At the DFT (r2SCAN) level, W [Im-3m] (-2% biaxial strain in the (111) plane) shows a mean atomic volume of 15.6 Å³/atom. As measured, unstrained W (Im-3m) has a volume of 15.85 Å³/atom (298 K, diffraction).

According to MACE-MPA-0 (machine-learned potential), LiAg [P4/mmm] (superlattice with 3/3 periodicity) has a mean atomic volume of 17.9 Å³/atom. In experiments on LiAg (Pm-3m), the volume is 15.90 Å³/atom (diffraction).